Simulation summary

Formula & Symmetry & lab value & Functional & Remark & Result \\
\hline
C15 ZrMo2 & Fd-3m & bulk modulus 200.4 GPa (longitudinal and transverse sound velocities) & revTPSS & - & bulk modulus B_0 203 GPa \\
Ce3Ga3Ge2O10S3 & P-62c, #190 & - & HSEsol & - & m_spin(Ce) 0.94 μB \\
villiaumite (NaF) & - & formation enthalpy -575.8 kJ/mol, or -2.984 eV/atom (298 K) & PET-OMATPES (a learned potential that was trained on r²SCAN), at its own relaxed structure and not DFT's & - & formation enthalpy -2.98 eV atom⁻¹ \\
monoclinic CuF2 & P21/c, #14 & volume 11.45 Å³/atom (diffraction) & PBEsol & - & mean atomic volume 11.5 Å^3/atom \\
Na2W2O7 & Cmce, #64 & a = 7.216, b = 11.899, c = 14.716 Å (diffraction, on the paper's own axes) & revPBE & - & unit-cell parameter a 7.330 Å; b-axis lattice constant 12.381 Å; c 15.351 Å \\
tetragonal BiOBr & P4/nmm, #129 & - & B3LYP & it relaxed far from the starting structure; the highest of several in any direction & LO(Γ) frequency 519 cm⁻¹ \\
demicheleite-(Br) (BiSBr) & Pnma, #62 & formation enthalpy -168.2 kJ/mol (powder, 298 K, decomposition pressure measurements) & BEEF-vdW & - & formation enthalpy -0.58 eV atom⁻¹ \\
olivine-type LiNiPO4 & - & a = 10.032, b = 5.852, c = 4.678 Å (olivine, powder XRD, on the paper's own axes) & vdW-DF2 & - & unit-cell parameter a 10.272 Å; b-axis lattice constant 5.999 Å; c 4.774 Å \\
Mn3Al2Si3O12 & Ia-3d & volume 9.78 Å³/atom (205 K, diffraction) & LAK & - & mean atomic volume 9.9 Å^3/atom \\
8H hexagonal perovskite LiBa4Ta3O12 & - & LiBa4Ta3O12 (8H): static permittivity 28 (polycrystal, 298 K) & revPBE+D3 & - & ε_s 40.3 \\
α-B6O & - & bulk modulus 230 GPa (polycrystal) & LAK & - & bulk modulus B_0 234 GPa \\
bixbyite-type Tm2S3 & - & a = 12.489 Å (diffraction) & rVV10 & - & unit-cell parameter a 12.586 Å \\
orthorhombic SrH2 & - & - & r2SCAN & - & theoretical bandgap 3.64 eV \\
cubic BaTiO3 & Pm-3m, #221 & C44 108 GPa (cubic, single crystal, paraelectric phase) & BEEF-vdW & - & C33 273 GPa; C44 121 GPa; C66 121 GPa \\
Bi2Ge3O9 & P63/m, #176 & - & r²SCAN+D3 & - & C33 84.5 GPa; C44 31.3 GPa; C66 48.3 GPa \\
orthopyroxene MnGeO3 & - & ordered moment 4.37 μB (orthopyroxene (enstatite type), for Mn, 1.1 K, first Mn sublattice, neutron diffraction) & revPBE & - & m_spin(Mn) 4.11 μB \\